Simulation summary

When BaSrCdAs2 (space group Cmc21, no. 36) (biaxially strained by -2% in the (001) plane) is calculated with HSE06 (remark: without LO-TO splitting), the highest-frequency Γ mode without LO–TO splitting is 187 cm⁻¹.
When Na2GeClBr3 (space group Immm, no. 71) is calculated with PBEsol (remark: without LO-TO splitting), the highest-frequency Γ mode without LO–TO splitting is 168 cm⁻¹.
When Sc2SnSe (space group R-3m) is calculated with PBEsol, the elastic-constant Debye temperature TD is 222.4 K.
We ran MS-PBEl on Zn2As2O7 (space group C2/c) (remark: doubtful: it includes the strain energy of another functional's geometry) and found that its E_form is -1.22 eV atom⁻¹.
We ran HSE06 on ScNiF6 (space group R-3) and found that its volume per atom is 14.1 Å^3/atom.
We ran PBEsol on HgZn3Se2Te2 (space group R3m, no. 160) (uniaxial [1-100] strain of +2%, laterally clamped) (remark: without LO-TO splitting) and found that its highest-frequency Γ mode without LO–TO splitting is 215 cm⁻¹.
When Ba4Pd2CuAuP4 (space group Imm2) is calculated with PBEsol, the E_form is -0.93 eV atom⁻¹.
When RuB (space group P-6m2) (+1.2% biaxial strain in the (11-20) plane) is calculated with LAK, the calculated energy gap is 0.00 eV.
When CdHgZn3Se5 (space group R3m, no. 160) is calculated with PET-OMAD-S (machine-learned potential), the lowest zone-center optical phonon frequency (negative if imaginary) is 22.71 cm⁻¹, the mean phonon thermal conductivity κph at a temperature of 300 K is 1.625 W/mK, the phonon thermal conductivity perpendicular to the c-axis at 300 K is 2.138 W/mK and the average lattice thermal conductivity of the isotopically pure crystal at 300 K is 1.657 W/mK.
We ran PET-OMAD-S (machine-learned potential) on delta-WN (space group P-6m2) and found that its polycrystalline shear modulus in the Voigt-Reuss-Hill approximation is 116.8 GPa, its isotropic Young's modulus in the Voigt–Reuss–Hill (VRH) scheme is 316.2 GPa, its elastic stiffness constant C11 is 554.1 GPa, its elastic stiffness constant C12 is 214.3 GPa, its elastic stiffness constant C13 is 286.3 GPa and its elastic stiffness constant C33 is 571.1 GPa. When WN (phase not stated) is measured, the Young's modulus is 390 GPa (single crystal).
When Sn5Pb3Si2 (space group Cm) is calculated with PBEsol, the E_form is 0.21 eV atom⁻¹.
When Zn2Cd4SeTe5 (space group P3m1, no. 156) (biaxially strained by -3% in the (0001) plane) is calculated with r²SCAN50, the calculated lowest direct band-gap energy E_dir is 3.610 eV.
We ran HSE06 on indium bismuthide (space group P4/nmm, no. 129) (shear strain of +0.75% between the [100] and [001] directions) and found that its calculated energy gap is 0.00 eV.
We ran PBEsol+SOC on ordered ScSi0.5Ge0.5 (space group Amm2, no. 38) (shear strain of +3.38% between the [010] and [001] directions) and found that its density of states within about 0.2 eV of the Fermi energy is 0.524 states/eV per atom and its mean Fermi velocity ⟨vF⟩ is 4.296 10⁵ m/s.
We ran PBEsol on LaFeGa5 (space group P4/mmm, no. 123) (remark: not the ground state; doubtful) and found that its volume per atom is 18.2 Å^3/atom.
When Pb5CdS5Se (space group P3m1, no. 156) (uniaxial [0001] strain of +2%, laterally clamped) is calculated with HISS+SOC, the calculated lowest direct band-gap energy E_dir is 0.889 eV.
We ran r2SCAN on ordered HfSe1.5Te0.5 (space group P3m1, no. 156) and found that its density of states within about 0.2 eV of the Fermi energy is 0.133 states/eV per atom.
When CdZn4STe4 (space group Imm2, no. 44) is calculated with PBEsol, the bulk modulus B0 is 52 GPa.
We ran HSE06 on Ge2BiInSe5 (space group Cm, no. 8) and found that its electron band mass is 0.80 m₀.
When MnRuPtAl (space group F-43m, no. 216) is calculated with r2SCAN, the elastic-constant Debye temperature TD is 420.5 K.
When Ga4BP4Sb (space group R3m, no. 160) is calculated with PET-OMAD-S (machine-learned potential), the lowest zone-center optical phonon frequency (negative if imaginary) is 40.30 cm⁻¹.
When CaAu2AgZn2 (space group P-3m1, no. 164) is calculated with MACE-MPA-0 (machine-learned potential), the lowest zone-center optical phonon frequency (negative if imaginary) is 50.02 cm⁻¹.
We ran r2SCAN on Nb6IrSn (space group Pm-3, no. 200) and found that its E_form is -0.31 eV atom⁻¹.
When beryllium selenide (space group P-3m1, no. 164) is calculated with rMGGAC, the calculated energy gap is 3.95 eV. In experiments on BeSe (adamantine, F-43m), the band gap is 4.3 eV (300 K).
When ScPdCdZn (space group F-43m, no. 216) (at the lattice parameters of ScPdAuZn) is calculated with HSE03+SOC, the calculated energy gap is 0.00 eV.
When NOClF4 (space group I4cm, no. 108) (at 4.5 GPa) is calculated with PET-OMAD-S+D3(BJ) (machine-learned potential), the volume per atom is 12.2 Å^3/atom.
We ran HSE06 on Zn2HgO3 (space group R-3m, no. 166) (remark: doubtful) and found that its reciprocal of the direction-averaged inverse hole effective mass is 1.022 m₀.
When BaLaNO (space group R3m, no. 160) is calculated with MACE-MPA-0 (machine-learned potential), the bulk modulus B0 is 85 GPa.
We ran PBEsol on MgCdPbZnSe4 (space group I-4, no. 82) and found that its electron band mass is 0.45 m₀.
When CdMgZnTe3 (space group Cm, no. 8) is calculated with r2SCAN, the volume per atom is 32.4 Å^3/atom.
When KHTe (space group P21/m, no. 11) is calculated with PBEsol, the low-frequency dielectric constant is 6.5.
When 1T-cobalt ditelluride is calculated with HSEsol+SOC, the calculated energy gap is 0.00 eV. When CoTe2 (Pnnm) is measured, the band gap is 0 eV (a metal, no gap).